Calculated properties

Formula  Space group  System  Functional  Result  measured
ScRuNOF6  #41  -  optB86b-vdW  ρ 3.47 g cm⁻³; energy relative to competing phases 45 meV/atom  -
BaCa(O2)2  P-1  -  an optimally tuned hybrid (PBE-based)  tuned short-range exact-exchange admixture 35.9 %; spread of the Wannier function used for tuning 1.78 Å²  -
CuSeS  #198  -  DFT (r2SCAN)  formation enthalpy -0.14 eV/atom  -
Mg3GeTe  #160  -  r2SCAN+rVV10  magnetization M 0.00 μ_B/atom  -
CdZnAs4  #22  temperature: 300  Boltzmann equation in r2SCAN+rVV10  r2SCAN BTE lattice thermal conductivity at room temperature, averaged over x, y and z 3.76 W/(m·K); κ_lat along the lowest-conductivity axis (T = 300 K, r2SCAN+rVV10) 3.06 W/(m·K); ratio of the largest to the smallest principal lattice thermal conductivity at room temperature in r2SCAN with van der Waals interactions 1.6; average frequency-normalised phonon broadening at room temperature from r2SCAN including dispersion interactions 2.0 %; Wigner coherence term as a fraction of the total lattice thermal conductivity at room temperature (r2SCAN, Boltzmann transport) 2.59 %  -
HgCN2 (mercuric cyanamide)  #14  -  r2SCAN+D4  volume 15.3 Å³/atom  volume 15.25 Å³/atom (diffraction)
LaAgO2  #194  -  DFT (r2SCAN)  mean linear thermal expansion coefficient at room temperature within the full quasi-harmonic approximation (r2SCAN) 3.2 ×10⁻⁶ K⁻¹; percentage of the positive CTE contribution offset by negative-Grüneisen modes at room temperature (r2SCAN) 52 %  -
Rb2ZnGaAs2Br  I-4m2  -  DFT (r2SCAN)  K_0 27 GPa  -